First-principles data

When tetragonal carbon dioxide (CO2) (P42/mnm, No. 136) (at 1.5 GPa) is calculated with HSE06+D3, the mean electron effective mass is 0.71 m_e. When K2NiF4-type calcium orthosilicate (at 4 GPa) is calculated with GLLB-SC, the mean electron effective mass is 0.68 m_e. When cubic lanthanum gallium oxide is calculated with rSCAN, the mean electron effective mass is 0.62 m_e. We ran PBEsol+D3 on cubic red copper oxide (Cu2O) (Pn-3m, No. 224) (+6.75% shear strain between [110] and [001]) and found that its mean electron effective mass is 0.95 m_e. Measurements on unstrained Cu2O (cuprite, Pn-3m) find an electron mass of 0.99 m_e. When monoclinic In2GaP2As (Cm, No. 8) is calculated with HSE, the mean electron effective mass is 0.08 m_e. We ran HSE on monoclinic BaSrZr3O8 (Cm, No. 8) and found that its mean electron effective mass is 1.58 m_e. When monoclinic C4H4N6S2 (C2/c, No. 15) (at 2 GPa) is calculated with HSE06+D3(BJ), the mean electron effective mass is 4.35 m_e. We ran r²SCAN on tetragonal Sr4CuAuAs2 (P4/mmm, No. 123) and found that its mean electron effective mass is 0.16 m_e. We ran HSE06+D3(BJ) on triclinic C22H24Se4 (P-1, No. 2) (remark: doubtful) and found that its mean electron effective mass is 4.47 m_e. We ran GGA-PBEsol on BaSbO3 (C2/m) (+2.25% uniaxial strain along [001]) and found that its mean electron effective mass is 0.26 m_e. When Rb2LiAlH6 (Fm-3m) is calculated with GGA-PBEsol, the mean electron effective mass is 0.46 m_e. We ran mTASK on ScSb3Se4Te2 (Cm) and found that its mean electron effective mass is 0.33 m_e. When hexagonal tungsten(IV) selenide (WSe2) (P-6m2, No. 187) (at 0.5 GPa) is calculated with rev-vdW-DF2, the mean electron effective mass is 0.49 m_e. When rhombohedral indium(III) borate (InBO3) (R-3c, No. 167) (on the lattice of FeBO3) is calculated with GGA-PBEsol, the mean electron effective mass is 0.54 m_e. We ran GGA-PBEsol on trigonal Ca2Zn4S5Te (P3, No. 143) and found that its mean electron effective mass is 0.17 m_e. We ran HLE17 on tetragonal Rb3TcO4 (I-42m, No. 121) (+1% uniaxial strain along [100]) and found that its mean electron effective mass is 2.82 m_e. We ran GAM on triclinic C18H4Br4N4S4 (P-1, No. 2) (remark: doubtful) and found that its mean electron effective mass is 1.45 m_e. We ran HLE16 on Al2TeO6 (P-31m) (-3% biaxial strain in the (11-20) plane) and found that its mean electron effective mass is 0.40 m_e. We ran GGA-PBEsol on scheelite-type zirconium(IV) silicate (+1.5% biaxial strain in the (110) plane, other dimensions held) (remark: doubtful) and found that its mean electron effective mass is 3.51 m_e. We ran r²SCAN on KBe2BO3F2 (R32) and found that its mean electron effective mass is 0.58 m_e. We ran GGA-PBEsol on tetragonal SnSiO4 (P4122, No. 91) and found that its mean electron effective mass is 0.55 m_e. When rhombohedral RbScTe2 (R-3m, No. 166) is calculated with r²SCAN, the mean electron effective mass is 0.66 m_e. When RuBi4Cl2 (I4/m) is calculated with rev-vdW-DF2, the mean electron effective mass is 0.83 m_e. We ran r2SCAN+rVV10 on monoclinic BaSrTl4Se4 (P2/m, No. 10) (on the lattice of BaSrTl4S4) and found that its mean electron effective mass is 0.41 m_e. When SrPdO3 (P63/mmc) (on the lattice of BaPdO3) is calculated with HSE, the mean electron effective mass is 1.00 m_e. When Fr2NiH4 (I4/mmm) (at 3 GPa) is calculated with r²SCAN, the mean electron effective mass is 0.44 m_e. When triclinic C26H18Se2 (P-1, No. 2) is calculated with rVV10 (remark: doubtful: the cell isn't fully relaxed), the mean electron effective mass is 8.24 m_e. We ran N12 on Mg2LaTaO6 (R-3) (+3% uniaxial strain along [11-20], other dimensions held) (remark: doubtful) and found that its mean electron effective mass is 2.93 m_e. When NaSbTe2 (Amm2) (P1 order with 50% unlike pairs) is calculated with r²SCAN, the mean electron effective mass is 0.16 m_e. When monoclinic In2AlP3 (Cm, No. 8) is calculated with DFT-LDA, the mean electron effective mass is 0.10 m_e. We ran r²SCAN on tetragonal Sr3NiN2O (P4/mmm, No. 123) (+1.5% biaxial strain in the (001) plane, other dimensions held) (remark: doubtful) and found that its mean electron effective mass is 3.00 m_e. When orthorhombic PbSnS2 (Amm2, No. 38) is calculated with rVV10, the mean electron effective mass is 0.24 m_e.